First-principles data

PBEsol predicts that TiNbCN (P4/mmm) has an elastic stiffness coefficient c13 of 126.5 GPa, an elastic stiffness coefficient c33 of 681.9 GPa, an elastic stiffness coefficient c44 of 168.9 GPa, an isotropically averaged Drude plasma energy of 7.409 eV, a free-carrier plasma energy in the ab plane of 7.359 eV and a c-axis Drude plasma frequency of 7.509 eV.
PBEsol gives w-BN (P63mc) (remark: without LO-TO splitting) a highest phonon wavenumber at q = 0 (without LO–TO splitting) of 1117 cm⁻¹. Experiment gives BN (hexagonal, AA' stacking, P63/mmc) a highest zone-centre phonon of 1367 cm⁻¹ (infrared spectroscopy).